Computed values

[rVV10] tetragonal Ge2Mg3ZnO6 (P4mm): calculated minimum direct band gap = 2.026 eV
[r²SCAN] TaCo (R-3m): formation enthalpy = 0.26 eV/atom
[MACE-MPA-0 (machine-learned potential)] Fe5Ni6Al (Immm): cell volume per atom = 11.5 Å³/atom
[r²SCAN] tetragonal Au3Mg (I4/mmm), uniaxial strain ε = -1% along [001]: cell volume per atom = 17.3 Å³/atom [experiment: unstrained Au3Mg (Cmcm): volume = 16.92 Å³/atom (diffraction)]